compound & space group & case & functional & remark & result & measured \\
\hline
Rb2TeO2F4 & I4/m, tetragonal & - & SevenNet-l3i5 (machine-learned potential) & - & bulk modulus 10 GPa & - \\
hafnium selenide (HfSe2) & Pca2_1, orthorhombic & - & DFT-r2SCAN & - & calculated minimum direct band gap 1.458 eV & HfSe2 (1T, P-3m1): smallest direct gap 2.02 eV (reflectivity) \\
TiZnIn intermetallic & P6_3/mmc, hexagonal & - & HSE12s & without LO-TO splitting & top zone-centre optical mode 220 cm-1 & - \\
WAs & Pnma & +2% biaxial strain in the (001) plane & DFT-r2SCAN & - & first-shell W bond distance (max.) 2.781 Å; lattice strain perpendicular to the (001) planes -1.637 % & - \\
MoNb4Si3C8 & P3m1, trigonal & biaxial ε∥ = -1.6%, (0001) plane & SOGGA & - & near-Fermi-level density of states (DOS, window half-width ≈ 0.4 eV) 0.463 states/eV per atom & - \\
SrMnSn intermetallic & P4/nmm, tetragonal & at 1.5 gigapascals & DFT-HSE06 & - & net magnetic moment μ 0.00 Bohr magnetons per atom & - \\
ReNiSn intermetallic & P-43m, cubic & at 10 gigapascals & SevenNet-0 (machine-learned potential) & - & cell volume per atom 16.2 Å^3/atom & - \\
Ca2Ni2GaSn3 & Cm & at 0.5 GPa & HSE12s & - & calculated bandgap 0.00 eV & - \\
V2TeSe6 & P-31m, trigonal & - & PBEsol+SOC & - & near-Fermi-level density of states (DOS, window half-width ≈ 0.2 eV) 0.983 states/eV per atom; max. atomic spin moment ms 1.303 Bohr magnetons; highest atom-resolved orbital moment mL in absolute value 0.066 Bohr magnetons & - \\
Y2ZrIr3 intermetallic & P4/mmm, tetragonal & biaxial ε∥ = +2%, (001) plane & DFT-PBEsol & - & cell volume per atom 19.1 Å^3/atom & - \\
ruthenium boride (Ru3B2) & Imma, orthorhombic & - & DFT-PBEsol & - & near-Fermi-level density of states (DOS, window half-width ≈ 0.2 eV) 0.758 states/eV per atom & - \\
copper tin antimonide (CuSn6Sb2) & P-62m, hexagonal & - & DFT-PBEsol & doubtful & near-Fermi-level density of states (DOS, window half-width ≈ 0.2 eV) 0.461 states/eV per atom & - \\
uranium silver germanide (UAg2Ge2) & I4/mmm, tetragonal & - & DFT-PBEsol & - & cell volume per atom 18.8 Å^3/atom & - \\
ZrIrCo4 intermetallic & F-43m, cubic & +1.5% [001] uniaxial strain & DFT (LDA) & - & cell volume per atom 12.2 Å^3/atom & - \\
CdZn4S2Se3 & Imm2 & - & r²SCAN+rVV10 & - & formation energy per atom -0.86 eV per atom & - \\
strontium manganese nickel germanide (SrMnNiGe2) & F222, orthorhombic & I-4m2 atomic arrangement & DFT-r2SCAN & - & calculated bandgap 0.00 eV & - \\
FeTa2TeS5 & Cm & - & HISS & - & net magnetic moment μ 0.18 Bohr magnetons per atom & - \\
CeNi intermetallic & Pm-3m, cubic & - & RPA@r²SCAN & doubtful: it includes the strain energy of another functional's geometry & formation energy per atom -0.16 eV per atom & CeNi (Cmcm): formation enthalpy -0.314 eV/atom (powder, high-temperature direct synthesis calorimetry) \\
CHCl3 & P6_3, hexagonal & at 3 gigapascals & DD-r²SCANH & - & calculated minimum direct band gap 8.457 eV & - \\
C2H6Hg & P2_1/c, monoclinic & at 1.5 gigapascals & r²SCAN+D3(BJ) & doubtful & lattice parameter b 7.674 Å & - \\
AlCuSiTe4 & I-4, tetragonal & - & DFT-HSE06 & - & c33 49.89 GPa; c44 30.58 GPa; νH 0.246; vL (polycrystal) 3.462 km/s; vt (polycrystal) 2.010 km/s; Debye temperature ΘD from the average sound velocity 214.2 K & - \\
Al2In3AsSb4 & Imm2, orthorhombic & - & DFT-r2SCAN & - & cell volume per atom 31.4 Å^3/atom & - \\
Co3AgAu3 & I4mm & - & DFT-PBEsol & - & cell volume per atom 14.2 Å^3/atom & - \\
NiGeF4 & Pmn21 & - & DFT (LDA) & doubtful: it includes the strain energy of another functional's geometry & formation energy per atom -1.94 eV per atom & - \\
C22H32Te4 & P-1, triclinic & - & SCAN+rVV10 & - & conduction-band effective mass 2.36 m_0 & - \\
Cd3Be2Se2Te3 & R3m, rhombohedral & - & PET-OMat-S (machine-learned potential) & - & lowest optical phonon frequency at Γ (imaginary shown as negative) 25.82 cm-1 & - \\
VGe2 & P6222 & - & MS-PBEl & - & cell volume per atom 14.4 Å^3/atom & - \\
LaZr intermetallic & Pm-3m, cubic & - & DFT-HSE06 & - & cell volume per atom 28.8 Å^3/atom & - \\
magnesium scandium oxide (Mg2Sc6O) & Fm-3m, cubic & - & DFT-HSE06 & - & νH 0.213; vL (polycrystal) 6.554 km/s; vt (polycrystal) 3.955 km/s; Debye temperature ΘD from the average sound velocity 472.2 K & - \\
WTi2O6 & P-31m & - & DFT (LDA) & doubtful: it includes the strain energy of another functional's geometry & formation energy per atom -2.95 eV per atom & - \\
V6AlGa intermetallic & P-4m2, tetragonal & biaxial ε∥ = -0.5%, (001) plane & DFT-r2SCAN & - & net magnetic moment μ 0.38 Bohr magnetons per atom & - \\
Mg4TiSnO8 & P-1 & -1.5% biaxial strain in the (001) plane & DFT-HSE06 & - & calculated minimum direct band gap 4.375 eV & - \\